clausthalite (PbSe) (-2.4% equibiaxial strain in (001), other strain components zero) was studied in GFN1-xTB (tight binding) (remark: without LO-TO splitting), where its ω_max(Γ) equals 47 cm^-1. Measurements on unstrained PbSe (Fm-3m) find a zone-centre TO phonon of 44 cm⁻¹ (300 K).

In2AlP2As (I-4m2) was studied in DFT-PBEsol (remark: without LO-TO splitting), where its ω_max(Γ) equals 395 cm^-1.

Within DFT (LDA), Li₂PdAl (F4̄3m, No. 216) (remark: without LO-TO splitting) is found to have an ω_max(Γ) of 448 cm^-1.

Within EAM (force field), hcp Mg (P6₃/mmc, No. 194) (remark: without LO-TO splitting) is found to have an ω_max(Γ) of 239 cm^-1. When Mg (P63/mmc) is measured, the highest zone-centre phonon is 7.23 THz (hcp, 290 K, Γ3+ mode, from force-constant fit to measured phonon data).

Within DFT-PBEsol, Co4GeSi3 (R3) (remark: without LO-TO splitting) is found to have an ω_max(Γ) of 427 cm^-1.

Within PET-OMat-S (machine-learned potential), ZrTiN (Pmn21) (remark: without LO-TO splitting) is found to have an ω_max(Γ) of 538 cm^-1.

Within DFT-PBEsol, HfWRuC (P-6m2) (remark: without LO-TO splitting) is found to have an ω_max(Γ) of 662 cm^-1.

Within DFT (LDA), zincblende AlN (remark: without LO-TO splitting) is found to have an ω_max(Γ) of 668 cm^-1. Experiment gives AlN (F-43m) a highest zone-centre phonon of 646 cm⁻¹ (film, infrared spectroscopic ellipsometry).